Computed values

crystal & symmetry & system & theory & remark & result & observed \\
\hline
PtNiSi2 & P21 & +2% biaxial strain in the (001) plane & CHGNet 0.3.0 (machine-learned potential) & - & total energy per atom referenced to zero strain 2.635 meV per atom; mean in-plane stress (negative in compression) 1.275 GPa & - \\
BaCaLuAsO6 & P4/nmm & - & DFT (PBE) & - & mass density 6.627 g/cm3; ⟨dNN⟩ 2.077 Å; unit cell dimension a 5.703 Å; unit cell dimension c 8.062 Å & - \\
Sc2AlInN4 & Imma & Imma order with 46% unlike pairs & PET-MAD-S 1.6 (machine-learned potential) & - & configurational energy (P2/m ordering taken as zero) 2.057 meV per atom & - \\
AgPbSi & P63/mmc, #194 & - & DFT (PBEsol) & doubtful & density of states within about 0.2 eV of the Fermi energy 0.374 states/eV per atom & - \\
CoAlCu2 & P4mm & on the lattice of CoNiCu2 & DFT (PBE) & - & density of states within about 0.2 eV of the Fermi energy 0.737 states/eV per atom; DOS spin polarization near EF -45.20 %; largest on-site spin moment 0.561 μ_B & - \\
cubic BaTiO3 & - & +2% axial strain in the [001] direction & DFT (LDA) & - & theoretical band-gap energy 1.65 eV & unstrained BaTiO3 (Pm-3m): band gap 3.41 eV (thermal gap from high-temperature equilibrium conductivity (above 600 C), conductivity minimum vs PO2) \\
InAl2P3 & Pmm2, #25 & biaxial ε∥ = -3.6%, (010) plane & GFN1-xTB (tight binding) & - & total energy per atom referenced to zero strain 23.86 meV per atom; mean in-plane stress (negative in compression) -4.687 GPa & - \\
Al3PAs2 & Cm & - & GFN1-xTB (tight binding) & - & volume per atom 21.5 Å3/atom & - \\
TiNbC2 & P4/mmm, #123 & at 3 GPa & DFT (PBE) & - & density of states within about 0.2 eV of the Fermi energy 0.322 states/eV per atom; mean Fermi speed 6.248 10⁵ m/s & - \\
β-Ag3VO4 & - & - & HSEsol & - & theoretical minimum direct energy gap 2.238 eV & - \\
TaInSe2 & P-6m2, #187 & - & SevenNet-0 (machine-learned potential) & - & formation energy from the elements -0.66 eV per atom & - \\
Ba2Ca2GdGe9 & R3m, #160 & - & PBE+U & - & total magnetic moment per atom 0.52 μB/atom & - \\
InSe & - & nanosheet & DFT (r2SCAN) & without LO-TO splitting & highest optical phonon frequency at Γ 228 cm⁻¹ & - \\
L12 Fe3Ga & Pm-3m, #221 & +3% uniaxial deformation along [001], cell otherwise fixed & WC & - & theoretical band-gap energy 0.00 eV & - \\
wurtzite CuCl & P63mc, #186 & biaxial ε∥ = -0.5%, (0001) plane & GW (G0W0 from LDA) & - & theoretical band-gap energy 1.57 eV & unstrained CuCl (F-43m): band gap 3.4 eV \\
GaB5N4P2 & Amm2 & at 2 GPa & r²SCAN+rVV10 & - & theoretical minimum direct energy gap 0.604 eV & - \\